DFT results

Within PBEsol+DMFT at 600 K, paramagnetic, Fe<sub>2</sub>Ca<sub>3</sub>O<sub>5</sub>Cl<sub>2</sub> (I4/mmm) (double counting: following, kelvin: 600) is found to have a paramagnetic bandgap E<sub>g</sub> calculated with DMFT of 1.7 eV, a maximum persistent local magnetic moment along one axis in the paramagnetic state (DMFT) of 4.6 μB and a largest instantaneous local magnetic moment along one axis from DMFT of 4.64 μB. Experiment gives Fe2Ca3O5Cl2 (I4/mmm) an optical gap of 2.08 eV (from a direct-gap Tauc fit, at an unstated temperature, by optical absorption).